Calculated properties

According to PBE0@PBE, paraelectric LN has a computed lowest direct bandgap of 5.242 eV. Measurements on LiNbO3 (R3c) find a smallest direct gap of 4.0 eV (single crystal, 298 K, direct transition).

According to PBE0@PBE, YInGa4Al2N8 in Pm (under uniaxial strain of -2.4% in the [100] direction) has a computed lowest direct bandgap of 3.362 eV.

At the PBE0@PBE level, Al4AsSb3 in I-42m ((001)-plane biaxial strain: -2.4%) shows a computed lowest direct bandgap of 2.288 eV.

According to HSE06@PBE, Ga4TeSe2S in Cm ((001)-plane biaxial strain: +2.4%) has a computed lowest direct bandgap of 1.301 eV.

At the r2SCAN meta-GGA level, CaSn2ZnO4 in P4mm shows a computed lowest direct bandgap of 2.040 eV.

According to DFT-LDA, Ga3AlN4 in C2/m has a computed lowest direct bandgap of 1.582 eV. As measured, Ga3AlN4 (alloy, P63mc) has a band gap of 3.95 eV (film, 106 nm, 300 K, spectroscopic ellipsometry).

According to PBE0@PBE, cubic calcium fluoride ((001)-plane biaxial strain: -1%) has a computed lowest direct bandgap of 10.63 eV. In the lab, unstrained CaF2 (fluorite, Fm-3m) shows a smallest direct gap of 11.7 eV (single crystal, Γ15-Γ1 interband transition, above exciton peak, reflection spectra).

According to PBE+U, Li2BiVO6 in R3 (lattice fixed to that of Li2BiNbO6) has a computed lowest direct bandgap of 1.352 eV.

According to DFT-LDA, a 2D sheet of SnPbSSe has a computed lowest direct bandgap of 1.259 eV.

At the DFT (PBE) level, Mg3ZnO4 in Pmm2 ((010)-plane biaxial strain: -1.5%) shows a computed lowest direct bandgap of 2.994 eV.

At the GW (G₀W₀@PBEsol) level, BaTiO3 in Amm2 (+0.75% uniaxial strain along [001]) shows a computed lowest direct bandgap of 4.205 eV. In experiments on unstrained BaTiO3 (tetragonal, P4mm), the smallest direct gap is 3.05 eV (single crystal, 298 K, from k^2 extrapolation, optical absorption edge).

At the SCAN level, RuTl3 in P42/mnm shows a computed lowest direct bandgap of 0.493 eV.

According to DFT (PBE), a 2D sheet of CdInAlSe4 has a computed lowest direct bandgap of 0.439 eV.

According to AM05, cubic magnesium germanide (remark: doubtful: the gap is so narrow that the bands may be crossed or inverted) has a computed lowest direct bandgap of 1.031 eV. When it is measured, the smallest direct gap is 1.64 eV (antifluorite, E0 transition at k = 0, tentative assignment, electroreflectance).

At the DFT-LDA level, SrMgOS in R3m (under 12 GPa) shows a computed lowest direct bandgap of 2.297 eV.

According to DFT (PBE), GeSi5 in Imm2 (sheared by +3.6% between the [100] and [001] axes) has a computed lowest direct bandgap of 1.038 eV.

According to SCAN, SnGeSiS6 in Cc has a computed lowest direct bandgap of 2.262 eV.

According to HSE06@PBE, GaAlN2 in P3m1 (under uniaxial strain of -1% in the [0001] direction) has a computed lowest direct bandgap of 4.164 eV.

According to HSEsol, ScAl2N3 in P63mc (sheared by +1.12% between the [1-100] and [11-20] axes) has a computed lowest direct bandgap of 4.491 eV.

At the HSE06 hybrid DFT level, boron nitride in P-6m2 ((0001)-plane biaxial strain: +1%) shows a computed lowest direct bandgap of 5.755 eV. Experiment gives BN (hexagonal (layered), P63/mmc) a smallest direct gap of 6.42 eV (film, 300 K, photocurrent excitation spectroscopy).

At the PBE0 level, GeSi5N8 in Pm ((100)-plane biaxial strain: -2.4%) shows a computed lowest direct bandgap of 6.761 eV.

At the revPBE level, tetragonal perovskite PTO ((100)-plane biaxial strain: +2.4%) shows a computed lowest direct bandgap of 2.766 eV.

According to PBEsol0, InGa4P5 in I-4 (lattice fixed to that of InGa4As5) has a computed lowest direct bandgap of 2.094 eV.

At the HSE06@PBE level, InGaAlP3 in P3m1 (-1% biaxial strain in the (0001) plane) shows a computed lowest direct bandgap of 2.027 eV.